Q: What does r²SCAN give for orthorhombic gold tin bismuth antimonide (Au3SnBiSb) in #63?
A: The mean nearest-neighbour (NN) distance of bismuth for a coordination number of 6 is 2.907 angstrom.

Q: What does PBEsol give for trigonal InAl5As3Sb3 in #156?
A: The elastic tensor component C13 is 32.26 GPa, the elastic tensor component C33 is 114.3 GPa, the elastic tensor component C44 is 27.51 GPa, the Hill-averaged Poisson ratio is 0.275, the empirically predicted hardness HV is 4.704 GPa and the polycrystalline P-wave velocity is 4.810 km s⁻¹.

Q: What does HSE06+D3 give for tetragonal vanadyl arsenate (VAsO5) in #129?
A: The atomic volume is 13 Å³ per atom.
In the lab, VAsO5 (P21/c) shows a volume of 11.92 Å³/atom (298 K, diffraction).

Q: What does PBEsol give for tetragonal intermetallic TaNbAl6 in #123?
A: The mean density of states in a window of roughly ±0.2 eV centred on EF is 0.784 states/eV per atom.

Task: estimate the r²SCAN result for rhombohedral lanthanum gallate in #167 (+1.2% biaxial strain in the (0001) plane).
Answer: strain energy 4.097 meV per atom and half-trace of the in-plane stress tensor (compression negative) 4.569 GPa

Q: What does r²SCAN give for rhombohedral lanthanum iron zinc oxide (La2FeZnO6) in #148 (at 20 GPa)?
A: The computed band-gap energy is 0.0 eV.

Q: What does GFN1-xTB (tight binding) give for Ge9Si in I-4?
A: The atomic volume is 24 Å³ per atom.

Task: estimate the HSE06 result for hexagonal Ca2NI in #194 (+1% biaxial strain in the (10-10) plane).
Answer: computed band-gap energy 3.4 eV

Task: estimate the AM05 result for tetragonal intermetallic LaCoAl5 in #123 (at 6 GPa).
Answer: atomic volume 17 Å³ per atom

Task: estimate the r²SCAN result for tetragonal intermetallic Sc3CoIn2 in #123 (+2.4% biaxial strain in the (110) plane, other dimensions held) (remark: doubtful).
Answer: strain energy 13.38 meV per atom

Task: estimate the PET-MAD-S 1.6 (machine-learned potential) result for Ge5Si3C6 in Cm (remark: without LO-TO splitting).
Answer: ω_max(Γ) 859 cm⁻¹

Q: What does PBEsol give for Ti2InAlC in P4/mmm?
A: The frequency of the lowest Γ-point optical mode (negative values denote imaginary frequencies) is 162.7 cm⁻¹, the phonon-limited basal-plane resistivity at room temperature is 42.23 uOhm cm, the phonon-limited resistivity along the c axis at room temperature is 40.35 uOhm cm, the electron-phonon mass enhancement parameter λ is 0.488 and the average distance an electron travels between collisions at room temperature is 3.388 nm.

Task: estimate the PBEsol+U result for AgZnPO4 in I-4.
Answer: atomic volume 14 Å³ per atom
Measurements on AgZnPO4 (P21/c) find a volume of 14.08 Å³/atom (296 K, diffraction).

Task: estimate the r²SCAN result for trigonal Cs3AgMoWO8 in #156 (remark: doubtful).
Answer: harmonic mean of the directional hole effective masses 5.826 mₑ

Q: What does PET-OMAD-S (machine-learned potential) give for trigonal Ga3AlAsSb3 in #156 (-3% uniaxial strain along [11-20])?
A: The strain energy is 6.156 meV per atom and the uniaxial stress σ (positive in tension) is -2.387 GPa.

Task: estimate the PET-OMat-S (machine-learned potential) result for CrVO4-type indium vanadate (+2.25% shear strain between [010] and [001]).
Answer: strain energy 1.010 meV per atom and shearing stress 0.983 GPa